{"compound": "NbCr7", "space_group": "I4/mmm", "method": "HSE03", "calculated band gap [eV]": 0.0}
{"compound": "ZrTeH2", "space_group": "R3m", "method": "DFT (r2SCAN)", "calculated band gap [eV]": 0.4}
{"compound": "CaZnPN", "space_group": "P4/nmm", "system": "at the lattice parameters of CaNiPN", "method": "hybrid DFT (HSE06)", "calculated band gap [eV]": 0.0}
{"compound": "beta-Mg2Si", "system": "+2% [111] uniaxial strain, lateral dimensions fixed", "method": "hybrid DFT (HSE06)", "calculated band gap [eV]": 0.5, "expt.": "unstrained Mg2Si (Fm-3m): band gap = 0.78 eV (optical indirect gap)"}
{"compound": "NbGa", "space_group": "Cmcm", "system": "under biaxial strain of -1.5% in the (010) plane", "method": "hybrid DFT (HSE06)", "calculated band gap [eV]": 0.0}
{"compound": "GaN", "space_group": "R3m", "system": "+1.6% biaxial (0001) strain at constant perpendicular cell length", "method": "DFT-PBEsol", "calculated band gap [eV]": 1.5, "expt.": "unstrained GaN (2H, P63mc): band gap = 3.4 eV"}
{"compound": "ordered ZnS0.5Te0.5", "space_group": "P3m1", "system": "under biaxial strain of -1.2% in the (11-20) plane", "method": "hybrid DFT (HSE06)", "calculated band gap [eV]": 1.2, "expt.": "unstrained ZnS0.5Te0.5 (alloy): band gap = 2.36 eV"}
{"compound": "Li2AlRhO4", "space_group": "P2/m", "method": "DFT-PBEsol", "calculated band gap [eV]": 1.5}
{"compound": "hcp Ba", "system": "relaxed from Cmcm", "method": "HSEsol", "calculated band gap [eV]": 0.0, "expt.": "Ba (phase not stated): band gap = 0 eV (metallic, no gap)"}
{"compound": "CdGaAlSSe3", "space_group": "P1", "system": "under biaxial strain of +2% in the (001) plane", "method": "AM05", "calculated band gap [eV]": 1.8}
{"compound": "CsSrInI6", "space_group": "P312", "method": "hybrid DFT (HSE06)", "calculated band gap [eV]": 2.8}
{"compound": "CaAl2C2", "space_group": "P-3m1", "system": "-3.6% biaxial strain in the (0001) plane, other dimensions held", "method": "mBEEF", "calculated band gap [eV]": 1.2}
{"compound": "AgInS2", "space_group": "P3m1", "method": "r²SCAN+SOC", "calculated band gap [eV]": 0.0, "expt.": "AgInS2 (phase not stated): band gap = 1.9 eV (300 K, thermal gap)"}
{"compound": "HfVW2", "space_group": "F-43m", "system": "on the lattice of NbVW2", "method": "DFT (LDA)", "calculated band gap [eV]": 0.0}
{"compound": "In2GaAs2P", "space_group": "Cm", "method": "hybrid DFT (HSE06)", "calculated band gap [eV]": 0.9}
{"compound": "Cs2K3NaH4F2", "space_group": "C2", "system": "+1% biaxial strain in the (001) plane", "method": "hybrid DFT (HSE06)", "calculated band gap [eV]": 4.2}
{"compound": "TaSi", "space_group": "Cmcm", "method": "r²SCAN+rVV10+SOC", "calculated band gap [eV]": 0.0}
{"compound": "orthorhombic ZnSiN2", "space_group": "Pna21", "method": "optB86b-vdW", "calculated band gap [eV]": 3.5}
{"compound": "Co2HfSi2", "space_group": "I4/mmm", "system": "under biaxial strain of -0.75% in the (100) plane", "method": "DFT-PBEsol", "calculated band gap [eV]": 0.0}
{"compound": "HgHfCl6", "space_group": "R-3", "method": "r²SCAN0", "calculated band gap [eV]": 4.5}
{"compound": "ordered Sn0.5Ge0.5O", "space_group": "P4mm", "system": "-4.5% biaxial (001) strain at constant perpendicular cell length", "method": "hybrid DFT (HSE06)", "calculated band gap [eV]": 0.5}
{"compound": "ordered Mg0.2Cd0.8Se", "space_group": "I-4", "method": "DD-r²SCANH", "calculated band gap [eV]": 2.4}
{"compound": "HfTi2SSe5", "space_group": "P3m1", "method": "DFT-PBEsol", "calculated band gap [eV]": 0.0}
{"compound": "Ga2AlAs3", "space_group": "P3m1", "system": "at 2 GPa", "method": "hybrid DFT (HSE06)", "calculated band gap [eV]": 1.9}
{"compound": "BaZnAsF", "space_group": "P4/nmm", "system": "at the lattice parameters of SrZnAsF", "method": "DD-RSH-CAM", "calculated band gap [eV]": 1.4}
{"compound": "ScBiSb2Se2Te4", "space_group": "Pm", "system": "+1.5% biaxial strain in the (010) plane, other dimensions held", "method": "DD-RSH-CAM", "calculated band gap [eV]": 0.9}
{"compound": "ZrTi2Pd3Zn6", "space_group": "Imm2", "method": "DFT (r2SCAN)", "calculated band gap [eV]": 0.0}
{"compound": "InSH", "space_group": "P-6m2", "method": "DFT (LDA)", "calculated band gap [eV]": 0.0}
{"compound": "NaY2AgSe4", "space_group": "P2/m", "system": "at 1 GPa", "method": "DD-r²SCANH", "calculated band gap [eV]": 2.8}
{"compound": "Pt2InZn", "space_group": "Pmmm", "method": "DFT (r2SCAN)", "calculated band gap [eV]": 0.0}
{"compound": "Ga2B2As2PSb", "space_group": "P2", "method": "hybrid DFT (HSE06)", "calculated band gap [eV]": 0.5}
{"compound": "Ag2O", "space_group": "P42/mnm", "method": "r²SCAN-L", "calculated band gap [eV]": 0.0, "expt.": "Ag2O (Pn-3m): band gap = 1.46 eV (p-type)"}